## TiNbGaAl (space group Pmmm), +2% biaxial strain in the (100) plane, other dimensions held
DFT-PBEsol results
electronic DOS in a window of about ±0.2 eV centered on the Fermi energy: 0.563 states/eV per atom
Fermi velocity averaged over the Fermi surface: 4.795 10⁵ m/s
E(ε) − E(0): 11.32 meV/atom
average in-plane normal stress (+ tensile, − compressive): 5.524 GPa

## tetragonal Au₅InSb (space group P4/mmm, tetragonal), constrained to the Pd₅InSb lattice
DFT-HSE06 results
electronic DOS in a window of about ±0.2 eV centered on the Fermi energy: 0.275 states/eV per atom

## RuPt (space group Pm-3m), on the lattice of RuAl
DFT-r2SCAN results
electronic DOS in a window of about ±0.2 eV centered on the Fermi energy: 1.103 states/eV per atom
Fermi velocity averaged over the Fermi surface: 4.974 10⁵ m/s

## tetragonal AlNSr (space group P4/nmm, tetragonal)
DFT-HSE06 results
bulk elastic modulus: 70 GPa

## trigonal AgCdLaSb₂ (space group P3m1, trigonal), external pressure of 3 GPa
DD-RSH-CAM results
calculated VBM–CBM gap: 0.29 eV

## rhombohedral Sb, ε_biax = -3% in the (101̄0) plane
DFT-HSE06 results
lowest q = 0 optical phonon frequency ν_opt (minus sign if imaginary): 99.00 cm-1

## orthorhombic Ge₆Ti₂V (space group C222, orthorhombic)
DFT-PBEsol results
resistivity ρ at 300 K: 20.6 μΩ-cm

## orthorhombic Al₃GaGe₂Rb₄Si₂ (space group Imm2, orthorhombic)
DFT-r2SCAN results
hole effective mass (harmonic mean over directions): 0.126 mₑ
maximum zone-centre vibrational frequency of the computational cell: 435.9 cm-1
enthalpy of mixing ΔH_mix from the P6̄m2 end members Rb₂Ga₂SiGe and Rb₂Al₂SiGe: 3.500 meV/atom

## trigonal Ca₂GeTe₃ (space group P3̄m1, trigonal)
PET-OMAD-S (machine-learned potential) results
remark: without LO-TO splitting
highest optical phonon frequency at Γ: 220 cm-1

## MgCd2Se3 (space group P63mc)
rSCAN results
ΔEf: -0.98 eV/atom

## φ-AgIn₂ (space group I4/mcm, tetragonal)
DFT-PBEsol results
electronic DOS in a window of about ±0.2 eV centered on the Fermi energy: 0.391 states/eV per atom

## tetragonal MgNScV₂ (space group P4/mmm, tetragonal)
DFT (LDA) results
ΔEf: -0.65 eV/atom

## rhombohedral Ni₂O₆PbSn (space group R3, rhombohedral)
optPBE-vdW results
electronic DOS in a window of about ±0.4 eV centered on the Fermi energy: 0.409 states/eV per atom
spin polarization near the Fermi level: 12.12 %
largest local magnetic moment (spin contribution): 1.532 Bohr magnetons

## cubic perovskite BaO₃Si
DFT-r2SCAN results
volume: 10.9 Å^3/atom

## VSe (space group P-6m2)
DFT-r2SCAN results
electronic DOS in a window of about ±0.2 eV centered on the Fermi energy: 0.868 states/eV per atom
Fermi velocity averaged over the Fermi surface: 3.025 10⁵ m/s

## Sr2AlO4 (space group I4/mmm)
SevenNet-0 (machine-learned potential) results
volume: 13.3 Å^3/atom

## monoclinic CdCuGaS₃ (space group Cm, monoclinic), (001)-plane biaxial strain: +3%, cell clamped out of plane
DFT-r2SCAN results
remark: without LO-TO splitting
highest optical phonon frequency at Γ: 350 cm-1

## monoclinic O₆SbSnTa (space group C2, monoclinic)
DFT-PBEsol results
electron effective mass m*: 0.43 mₑ

## tetragonal CaLaRu₂Sn₂ (space group P4mm, tetragonal)
r²SCAN+rVV10+SOC results
volume: 24.1 Å^3/atom

## tetragonal PdZnZr₂ (space group P4/mmm, tetragonal)
N12 results
volume: 18.2 Å^3/atom

## TiGe (space group Cmcm)
OFR2 results
electronic DOS in a window of about ±0.4 eV centered on the Fermi energy: 0.508 states/eV per atom

## trigonal Pb₅Se₃SnTe₃ (space group P3m1, trigonal)
DFT-HSE06 results
ΔEf: -0.49 eV/atom

## monoclinic S₃Sc₅Se₃Y (space group Cm, monoclinic)
DFT (LDA) results
electronic DOS in a window of about ±0.4 eV centered on the Fermi energy: 0.358 states/eV per atom

## hexagonal CrNi₅ (space group P6̄2m, hexagonal)
DFT-PBEsol results
elastic stiffness c13: 152.1 GPa
elastic stiffness c33: 418.5 GPa
elastic stiffness c44: 63.44 GPa
largest local magnetic moment (spin contribution): 0.278 Bohr magnetons
VRH Poisson's ratio: 0.338
aggregate compressional wave velocity VP: 6.293 km/s

## cubic Ba₃NSn (space group Pm3̄m, cubic)
vdW-DF-cx results
electronic DOS in a window of about ±0.2 eV centered on the Fermi energy: 1.417 states/eV per atom

## CsRbPdCl4 (space group Pmmm)
N12 results
Hill shear modulus: 5.92 GPa
Young's modulus (Voigt–Reuss–Hill average): 14.93 GPa
VRH Poisson's ratio: 0.261
aggregate compressional wave velocity VP: 2.430 km/s
speed of sound (shear waves, polycrystal): 1.382 km/s

## cubic FeInIrZr (space group F4̄3m, cubic)
SOGGA results
remark: without LO-TO splitting
highest optical phonon frequency at Γ: 216 cm-1

## rhombohedral BaCa₃Ge₈ (space group R32, rhombohedral)
PET-MAD-S 1.6 (machine-learned potential) results
ΔEf: -0.44 eV/atom

## trigonal CSi (space group P3m1, trigonal), uniaxial strain ε = -1.5% along [112̄0]
PET-OMAD-S (machine-learned potential) results
remark: without LO-TO splitting
highest optical phonon frequency at Γ: 916 cm-1
experiment: unstrained CSi (3-layer polytype, F-43m): highest zone-centre phonon 795 cm⁻¹ (Raman)

## monoclinic BrCl₃KPdRb (space group Pm, monoclinic)
DFT-HSE06 results
ΔEf: -1.52 eV/atom

## B19 MoRh (space group Pmma), +2.4% uniaxial strain along [010]
BEEF-vdW results
electronic DOS in a window of about ±0.2 eV centered on the Fermi energy: 0.874 states/eV per atom
Fermi velocity averaged over the Fermi surface: 4.612 10⁵ m/s
σ (uniaxial, tension positive): 8.929 GPa

## hexagonal VZn₃ (space group P6₃/mmc, hexagonal)
DFT (LDA) results
remark: doubtful: it includes the strain energy of another functional's geometry
relative total energy (Pm3̄m phase taken as zero): 100.2 meV/atom